{"formula": "GGG (gadolinium gallium garnet)", "experiment": "band gap 5.7 eV (garnet, 298 K)", "xc": "HSE06", "computed Eg^dir [eV]": 5.17}
{"formula": "β-gallium(II) sulfide", "sg": "P63/mmc", "case": "on the r2SCAN+rVV10 structure", "experiment": "smallest direct gap 3.05 eV", "xc": "DD-RSH-CAM with spin-orbit coupling", "computed Eg^dir [eV]": 3.26}
{"formula": "Ag7AsS6", "sg": "P213", "xc": "PBE0", "computed Eg^dir [eV]": 2.26}
{"formula": "monoclinic gallium tribromide", "sg": "P21/c", "xc": "B3LYP", "remark": "it relaxed far from the starting structure", "computed Eg^dir [eV]": 5.26}